Measurements on HfSiO4 (I41/amd) find a formation enthalpy of -2050 kJ/mol (powder, 298 K, drop solution calorimetry). At the DFT-PBE level, HfSiO$_{4}$ (hafnium orthosilicate) (C2) shows a formation energy per atom of -2.96 eV/atom.
According to optB86b-vdW, ordered Ge$_{0.75}$Si$_{0.25}$ (R3m) has a formation energy per atom of 0.02 eV/atom.
At the DFT-PBE level, La2SSe2 (P-6m2) shows a formation energy per atom of -1.81 eV/atom.
According to LAK, LiTiO2 (R3m) (remark: doubtful: it includes the strain energy of another functional's geometry) has a formation energy per atom of -2.79 eV/atom.